{"formula": "CdZnO2", "sg": "P3m1", "case": "-2.25% biaxial strain in the (0001) plane, other dimensions held", "xc": "LDA", "remark": "without LO-TO splitting", "maximum zone-center phonon frequency (no LO-TO splitting) [cm⁻¹]": 604}
{"formula": "orthorhombic CdHgPCl", "sg": "Pmm2, No. 25", "case": "under biaxial strain of -1.2% in the (010) plane", "xc": "MACE-MPA-0 (machine-learned potential)", "remark": "without LO-TO splitting", "maximum zone-center phonon frequency (no LO-TO splitting) [cm⁻¹]": 363}
{"formula": "tetragonal ordered Si0.5Ge0.25Sn0.25", "sg": "P-4m2, No. 115", "case": "under biaxial strain of +2.4% in the (001) plane", "xc": "PET-OMat-S (machine-learned potential)", "remark": "without LO-TO splitting", "maximum zone-center phonon frequency (no LO-TO splitting) [cm⁻¹]": 351}
{"formula": "rhombohedral ordered In0.5Al0.5As0.5Sb0.5", "sg": "R3m, No. 160", "case": "with the lattice vectors of GaAlAsSb", "xc": "SevenNet-l3i5 (machine-learned potential)", "remark": "without LO-TO splitting", "maximum zone-center phonon frequency (no LO-TO splitting) [cm⁻¹]": 328}
{"formula": "trigonal ordered InAs0.5Sb0.5", "sg": "P3m1, No. 156", "xc": "PBE", "remark": "without LO-TO splitting", "maximum zone-center phonon frequency (no LO-TO splitting) [cm⁻¹]": 195}
{"formula": "HgSiCSe", "case": "2D slab, isotropic in-plane strain of +3%", "xc": "PET-OMAD-S (machine-learned potential)", "remark": "without LO-TO splitting", "maximum zone-center phonon frequency (no LO-TO splitting) [cm⁻¹]": 783}
{"formula": "tetragonal Ca3HgO4", "sg": "P4/mmm, No. 123", "xc": "PBEsol", "remark": "without LO-TO splitting", "maximum zone-center phonon frequency (no LO-TO splitting) [cm⁻¹]": 473}
{"formula": "trigonal SrBi2O6", "sg": "P-31m, No. 162", "case": "-1.5% uniaxial strain parallel to [0001]", "xc": "PBEsol", "remark": "without LO-TO splitting", "maximum zone-center phonon frequency (no LO-TO splitting) [cm⁻¹]": 562}
{"formula": "orthorhombic WTiO4", "sg": "Cmmm, No. 65", "xc": "MACE-MPA-0 (machine-learned potential)", "remark": "doubtful: it relaxed to a cell whose proportions differ from the given one's by over 8%; without LO-TO splitting", "maximum zone-center phonon frequency (no LO-TO splitting) [cm⁻¹]": 666}
{"formula": "MnOsCoNi5", "sg": "Pmm2", "xc": "MACE-MPA-0 (machine-learned potential)", "remark": "without LO-TO splitting", "maximum zone-center phonon frequency (no LO-TO splitting) [cm⁻¹]": 242}
{"formula": "hexagonal RuNi5Cu", "sg": "P-6m2, No. 187", "xc": "SevenNet-l3i5 (machine-learned potential)", "remark": "without LO-TO splitting", "maximum zone-center phonon frequency (no LO-TO splitting) [cm⁻¹]": 306}
{"formula": "WMoTe4", "case": "sheet, +2% biaxial strain in its plane", "xc": "SevenNet-l3i5 (machine-learned potential)", "remark": "without LO-TO splitting", "maximum zone-center phonon frequency (no LO-TO splitting) [cm⁻¹]": 256}
{"formula": "Sn3CGe2", "sg": "P3m1", "xc": "PBEsol", "remark": "without LO-TO splitting", "maximum zone-center phonon frequency (no LO-TO splitting) [cm⁻¹]": 525}
{"formula": "tetragonal Ag4FCl3", "sg": "P4/mmm, No. 123", "xc": "SevenNet-0 (machine-learned potential)", "remark": "without LO-TO splitting", "maximum zone-center phonon frequency (no LO-TO splitting) [cm⁻¹]": 257}
{"formula": "CuPt-ordered Ga0.5Al0.5As", "xc": "PBEsol+D3", "remark": "without LO-TO splitting", "maximum zone-center phonon frequency (no LO-TO splitting) [cm⁻¹]": 367}
{"formula": "trigonal Au2AgIn", "sg": "P3m1, No. 156", "xc": "SevenNet-l3i5 (machine-learned potential)", "remark": "without LO-TO splitting", "maximum zone-center phonon frequency (no LO-TO splitting) [cm⁻¹]": 142}
{"formula": "orthorhombic Hf2CoPt3Si4", "sg": "C222, No. 21", "xc": "PET-OMat-S (machine-learned potential)", "remark": "without LO-TO splitting", "maximum zone-center phonon frequency (no LO-TO splitting) [cm⁻¹]": 541}
{"formula": "WSSe", "case": "2D slab", "xc": "PET-OMAD-S (machine-learned potential)", "remark": "without LO-TO splitting", "maximum zone-center phonon frequency (no LO-TO splitting) [cm⁻¹]": 416}
{"formula": "cubic Li2Sr", "sg": "Fd-3m, No. 227", "xc": "LDA", "remark": "without LO-TO splitting", "maximum zone-center phonon frequency (no LO-TO splitting) [cm⁻¹]": 286}
{"formula": "monoclinic ZrNbSi4", "sg": "C2/m, No. 12", "xc": "SevenNet-0 (machine-learned potential)", "remark": "without LO-TO splitting", "maximum zone-center phonon frequency (no LO-TO splitting) [cm⁻¹]": 382}
{"formula": "tetragonal ordered Al0.5In0.5Sb", "sg": "P-4m2, No. 115", "case": "-0.75% uniaxial strain parallel to [001]", "xc": "LDA", "remark": "without LO-TO splitting", "maximum zone-center phonon frequency (no LO-TO splitting) [cm⁻¹]": 312}
{"formula": "zinc-blende CdTe", "sg": "F-43m", "case": "-4.5% uniaxial strain along [111]", "xc": "PBE", "remark": "without LO-TO splitting", "maximum zone-center phonon frequency (no LO-TO splitting) [cm⁻¹]": 137, "expt.": "unstrained CdTe (F-43m): highest zone-centre phonon = 141 cm⁻¹ (Raman scattering)"}
{"formula": "Sn2SbI", "sg": "P3m1", "xc": "PBEsol", "remark": "without LO-TO splitting", "maximum zone-center phonon frequency (no LO-TO splitting) [cm⁻¹]": 137}
{"formula": "3R graphite (C)", "case": "+2% (0001) biaxial strain, out-of-plane dimension fixed", "xc": "r2SCAN+rVV10", "remark": "without LO-TO splitting", "maximum zone-center phonon frequency (no LO-TO splitting) [cm⁻¹]": 1473, "expt.": "unstrained C (diamond, Fd-3m): highest zone-centre phonon = 1332 cm⁻¹ (single crystal, T2g, Raman)"}